{"compound": "MgZnSSe", "space_group": "No. 25", "system": "biaxially strained by +2.4% in the (010) plane", "method": "PBEsol on HSE06 bands+SOC", "electron mobility at 300 K (mean over directions) [cm²/(V s)]": 319.4, "electron mobility at 300 K (in the strained plane, on average) [cm²/(V s)]": 336.0, "electron mobility at 300 K (normal to the strained plane) [cm²/(V s)]": 286.1, "hole mobility at 300 K (mean over directions) [cm²/(V s)]": 37.55, "hole mobility at 300 K (in the strained plane, on average) [cm²/(V s)]": 15.47, "hole mobility at 300 K (normal to the strained plane) [cm²/(V s)]": 81.72}
{"compound": "Ga2InN3", "space_group": "No. 156", "method": "PBEsol on HSE06 bands+SOC", "electron mobility at 300 K (mean over directions) [cm²/(V s)]": 1951, "electron mobility at 300 K (in the basal plane) [cm²/(V s)]": 1810, "electron mobility at 300 K (along c) [cm²/(V s)]": 2233, "hole mobility at 300 K (mean over directions) [cm²/(V s)]": 47.91, "hole mobility at 300 K (in the basal plane) [cm²/(V s)]": 65.67, "hole mobility at 300 K (along c) [cm²/(V s)]": 12.39, "experimental value": "Ga2InN3 (alloy, P63mc): electron mobility 30 cm²/(V s) (film, doped, 300 nm, 1.7e+19 carriers per cm³, in the basal plane, 295 K, Hall mobility, mid-infrared optical Hall effect), electron mobility 65 cm²/(V s) (film, doped, 300 nm, 1.7e+19 carriers per cm³, along c, 295 K, Hall mobility, mid-infrared optical Hall effect)"}
{"compound": "rhombohedral tetraaluminium tricarbide", "system": "biaxially strained by +0.5% in the (0001) plane", "method": "PBEsol on HSE06 bands+SOC", "electron mobility at 300 K (mean over directions) [cm²/(V s)]": 213.9, "electron mobility at 300 K (in the strained plane, on average) [cm²/(V s)]": 274.6, "electron mobility at 300 K (normal to the strained plane) [cm²/(V s)]": 92.45, "hole mobility at 300 K (mean over directions) [cm²/(V s)]": 22.23, "hole mobility at 300 K (in the strained plane, on average) [cm²/(V s)]": 27.67, "hole mobility at 300 K (normal to the strained plane) [cm²/(V s)]": 11.35}
{"compound": "zinc telluride (ZnTe)", "method": "PBEsol on HSE06 bands+SOC", "electron mobility at 300 K (mean over directions) [cm²/(V s)]": 1432, "electron mobility at 300 K (in the strained plane, on average) [cm²/(V s)]": 1432, "electron mobility at 300 K (normal to the strained plane) [cm²/(V s)]": 1432, "hole mobility at 300 K (mean over directions) [cm²/(V s)]": 167.1, "hole mobility at 300 K (in the strained plane, on average) [cm²/(V s)]": 167.1, "hole mobility at 300 K (normal to the strained plane) [cm²/(V s)]": 167.1, "experimental value": "electron mobility 340 cm²/(V s) (zincblende, 300 K, intrinsic), hole mobility 100 cm²/(V s) (zinc blende, approximate)"}
{"compound": "rocksalt strontium monoselenide", "method": "PBEsol on HSE06 bands+SOC", "electron mobility at 300 K (mean over directions) [cm²/(V s)]": 53.58}
{"compound": "magnesium monoxide (MgO)", "system": "+1.5% [001]/[110] shear strain", "method": "PBEsol on HSE06 bands+SOC", "electron mobility at 300 K (mean over directions) [cm²/(V s)]": 299.4, "experimental value": "unstrained MgO (rocksalt, Fm-3m): electron mobility 10 cm²/(V s) (300 K, Hall mobility)"}
{"compound": "indium monophosphide (InP)", "system": "under an applied pressure of 8 GPa", "method": "PBEsol on HSE06 bands+SOC", "electron mobility at 300 K (mean over directions) [cm²/(V s)]": 2687, "hole mobility at 300 K (mean over directions) [cm²/(V s)]": 217.5, "experimental value": "InP (cubic, F-43m) at ambient pressure: hole mobility 150 cm²/(V s) (300 K); InP (sphalerite, F-43m) at ambient pressure: electron mobility 4600 cm²/(V s) (298 K)"}
{"compound": "sodium indate (NaInO2)", "space_group": "No. 166", "method": "PBEsol on HSE06 bands+SOC", "electron mobility at 300 K (mean over directions) [cm²/(V s)]": 186.3, "electron mobility at 300 K (in the basal plane) [cm²/(V s)]": 205.5, "electron mobility at 300 K (along c) [cm²/(V s)]": 147.9, "electron mobility at 300 K (in the strained plane, on average) [cm²/(V s)]": 205.5, "electron mobility at 300 K (normal to the strained plane) [cm²/(V s)]": 147.9}